Computed values

According to DFT (r2SCAN), Li2PbGeTe4 (I-4) has a theoretical band gap of 0.3 eV.
At the PBE+D3(BJ) level, ZrPCl (P3m1) shows a volume per atom of 23 Å³ per atom.
According to r2SCAN0, Cd2SbNbAs4 (Pmm2) has a theoretical band gap of 0.0 eV.
According to PBE+D3(BJ), AsI3 (P-31m) has a theoretical minimum direct band gap of 1.976 eV.
According to MACE-MPA-0 (machine-learned potential), BaCaCu₂O₄ (Amm2) has a formation energy of -1.8 eV/atom.
According to DFT (LDA), GaBAsP (R3m) (+1.5% uniaxial strain parallel to [11̄00]) has a wavenumber of the lowest-lying optical phonon at the Brillouin zone centre (negative if imaginary) of 99.89 1/cm.
At the RPBE level, Fe7Co4Ni3 (Pm) shows a theoretical band gap of 0.0 eV.
Measurements on unstrained La2O3 (P-3m1) find an electronic permittivity of 4 (refractive index squared) and a refractive index of 2. At the DFT (PBE) level, hexagonal La2O3 (P-3m1) (-1.5% biaxial strain in the (11-20) plane) shows a mean electronic dielectric constant ε_∞ of 4.858 and a n_∞ (orientational average) of 2.204.
At the DFT (PBE) level, InSn (Cmme) (under an applied pressure of 1.5 GPa) (remark: without LO-TO splitting) shows a highest phonon wavenumber at q = 0 (without LO–TO splitting) of 93 1/cm.
According to DFT (PBEsol), AlInGa₂O₆ (R3) (remark: doubtful) has a direction-averaged hole mass m_h (harmonic mean) of 1.574 m_0.
Experiment gives SbF3 (Ama2) a volume of 16.76 Å³/atom (diffraction). According to DFT (LDA), SbF3 (Fm-3m) has a volume per atom of 11 Å³ per atom.
At the MEAM (force field) level, Pt7Ni (P2/m) (-1% biaxial strain in the (001) plane) shows a volume per atom of 14 Å³ per atom.